First-principles data

WMoSTe3 (P3m1), (0001)-plane biaxial strain: -1.2% / HSE06 / computed bandgap: 0.88 eV
CsCl-type CsAu (Pm-3m), -1.2% uniaxial strain along [001] / HSE06@PBE / computed bandgap: 1.22 eV; vs experiment: unstrained CsAu (Pm-3m): band gap 2.5 eV
Ta2VNb3C6 (C2/m) / PBEsol / computed bandgap: 0.00 eV
Nb3VC2 (P3m1), +1.5% shear strain between [1-100] and [11-20] / HSE06 / computed bandgap: 0.00 eV
TiMoSSe3 (P3m1), on the lattice of WMoSSe3 / LDA / computed bandgap: 0.00 eV
CdZn5O6 (Cm), (100)-plane biaxial strain: +0.8% / PBE / computed bandgap: 0.44 eV
GeHf2O6 (C222), (100)-plane biaxial strain: +1.5% / HSE06@PBE / computed bandgap: 5.98 eV
TiMoTe4, sheet, on the lattice of WMoTe4 / PBE / computed bandgap: 0.00 eV
InGaAl4P6 (C222) / GW (G₀W₀@PBE) / computed bandgap: 2.21 eV
B4SbP3 (P-43m) / PW91 / computed bandgap: 0.93 eV
ordered Sn0.5Ge0.5S (Pmn21), under 4 GPa pressure / rVV10 / computed bandgap: 0.67 eV
cubic Sr2NiWO6 / SCAN / computed bandgap: 2.42 eV; vs experiment: Sr2NiWO6 (I4/m): optical gap 3.17 eV (from a Tauc plot for direct transitions, at room temperature, by diffuse reflectance, on a powder)
TaVS5 (P2/m) / r2SCAN+rVV10 / computed bandgap: 0.00 eV
Pb2HfTiO6 (P4mm) / GW (G₀W₀@PBE) / computed bandgap: 3.54 eV
hexagonal diamond Si (P63/mmc), uniaxial [1-100] strain of +1.2% / GW (G₀W₀@PBE) / computed bandgap: 0.83 eV; vs experiment: unstrained Si (4-layer polytype, P63/mmc): band gap 1.2 eV (optical transmission)
TiNiSi2 (P4/mmm), (001)-plane biaxial strain: -2% / PBEsol / computed bandgap: 0.00 eV
zinc blende GaAs (F-43m) / RPBE (remark: doubtful: the gap is so narrow that the bands may be crossed or inverted) / computed bandgap: 0.05 eV; vs experiment: band gap 1.5 eV (zincblende)
K2SnCl6 (P21/c) / HSE06@PBE / computed bandgap: 4.23 eV
Zn2GeSiN4 (P21), uniaxial [100] strain of -1% / HSE06@PBE / computed bandgap: 3.95 eV
MgZnSn2O6 (R3), (0001)-plane biaxial strain: -0.75% / PBE0@PBE / computed bandgap: 4.62 eV
HfSnC2 (Cm), +4.5% [010]/[001] shear strain / PBEsol / computed bandgap: 1.62 eV
HoRu2Sn2 (I4/mmm) / PBEsol / computed bandgap: 0.00 eV
ordered Sc0.5Al0.5N (P4/mmm), under 6 GPa pressure / PBE0 / computed bandgap: 2.51 eV
wurtzite SiC / GW (G₀W₀@PBEsol) / computed bandgap: 3.14 eV; vs experiment: band gap 3.33 eV (optical)
MgCd2Te3 (Imm2) / PBE0@PBE / computed bandgap: 2.67 eV
CrPC (R-3m), under 2 GPa pressure / vdW-DF-cx / computed bandgap: 0.00 eV
BaCl2 (P-62m) / HSE06@PBE / computed bandgap: 5.89 eV
InGaO3 (R-3), under 4 GPa pressure / HSE06@PBE / computed bandgap: 3.48 eV; vs experiment: InGaO3 (β-Ga2O3 type, C2/m) at ambient pressure: band gap 3.3 eV (approximate)
GeSi2C2Sn (P3m1) / PW91 / computed bandgap: 0.00 eV
Sr2ZrTiO6 (P4/mmm) / HSE06 / computed bandgap: 3.24 eV
TiGe (F-43m) / PW91 / computed bandgap: 0.24 eV
AlB5N3P3 (C2) / r2SCAN+rVV10 / computed bandgap: 1.39 eV